First-principles data

| crystal | symmetry | case | method | remark | result | observed |
|---|---|---|---|---|---|---|
| TaNbMo2S8 | Imm2 | - | GFN1-xTB (tight binding) | - | V/N 17 Å^3/atom | - |
| Hf2ZrSe6 | P-31m | at 6 GPa | PBE+D3(BJ) | - | unit-cell parameter a 6.243 Å; unit cell dimension c 5.734 Å; ρ 7.910 g/cm^3; average nearest-neighbor distance 2.630 Å; shortest Zr–X distance (X in the first shell) 2.645 Å; largest Zr–ligand distance in the first coordination shell 2.645 Å | - |
| MoVN2 | P4/mmm | - | WC | - | density of electronic states g(E) within roughly 0.2 eV on either side of the Fermi level 0.752 states/eV per atom; mean magnitude of the group velocity on the Fermi surface 4.245 10⁵ m/s | - |
| Pb2ZrTiO6 (PZT 50/50) | Pmm2 | - | RPBE | doubtful: it relaxed to a cell whose proportions differ from the given one's by over 8% | formation enthalpy -2.3 eV atom⁻¹ | - |
| ZrTe (zirconium monotelluride) | P-6m2 | - | PBE | - | V/N 24 Å^3/atom | volume 23.68 Å³/atom (diffraction) |
| CdZnS2 | R3m | - | HSE06@PBE | - | calculated bandgap 2.2 eV | - |
| Fe3Co4Pt | Cmmm | - | r2SCAN | - | calculated bandgap 0.0 eV | - |
| ScGa3C3 | P63/mmc | - | PBE | - | calculated direct band gap 1.512 eV | - |
| Pb2SeTe | P3m1 | - | r2SCAN | - | V/N 40 Å^3/atom | - |
| NbSSe | - | isolated sheet, in the MoSSe lattice | PBEsol | - | minimum optical phonon frequency ω_min at the Γ point (imaginary modes negative) 163.6 cm-1 | - |
| Ru2B3 | P63/mmc | biaxially strained by +0.5% in the (0001) plane | PBEsol | without LO-TO splitting | highest optical phonon frequency at Γ 724 cm-1 | - |
| AuIn2Sn2Sb | R3m | biaxially strained by +1.2% in the (0001) plane | rev-vdW-DF2 | doubtful | E(ε) − E(0) 1.253 meV/atom | - |
| NaCl-type cesium chloride | - | - | r2SCAN+D3(BJ) | - | V/N 42 Å^3/atom | volume 43.24 Å³/atom (diffraction) |
| L12 Pd3Au | - | biaxially strained by -2% in the (110) plane | r2SCAN | doubtful | mean magnitude of the group velocity on the Fermi surface 2.780 10⁵ m/s | - |
| BiBr (bismuth monobromide) | C2/m | - | r2SCAN+rVV10 | - | conduction-band effective mass 0.22 m₀ | - |
| K2Te | Fm-3m | - | PBE | - | ρ 2.478 g/cm^3; average nearest-neighbor distance 3.551 Å; unit-cell parameter a 8.201 Å; Te-site bond length averaged over the 8 nearest neighbours 3.551 Å | density 2.52 g/cm³ (fluorite, pycnometric), a = 8.15 Å (fluorite, X-ray diffraction) |
| ZrNb7 | P2/m | biaxially strained by -0.75% in the (100) plane | PBEsol | - | V/N 18 Å^3/atom | - |
| Bi2O2Se | I4/mmm | +3% shear strain between [100] and [001] | LDA | - | E(ε) − E(0) 0.969 meV/atom; tangential stress 0.582 GPa | - |
| Heusler Co2MnGa | Fm-3m | - | PBEsol | - | unit-cell parameter a 5.633 Å; ρ 9.013 g/cm^3; average nearest-neighbor distance 2.439 Å | a = 5.77 Å (L21 full Heusler, 300 K, powder XRD) |
| ZrTiSi2 | Pmm2 | under 5 GPa pressure | LDA | - | V/N 15 Å^3/atom | - |
| Mg2GeSiN4 | Pc | +0.75% uniaxial strain along [010] | PET-OMat-S (machine-learned potential) | - | V/N 11 Å^3/atom | - |
| WSSe | P3m1 | - | PBE+D3(BJ) | - | conduction-band effective mass 0.53 m₀ | - |
| HfPtS2Se2 | P3m1 | - | GLLB-SC | doubtful: the result may have an error that comes from the set-up or the analysis | conduction-band effective mass 0.60 m₀ | - |
| B3As2Sb | Imm2 | - | HSE06@PBE | - | calculated direct band gap 2.038 eV | - |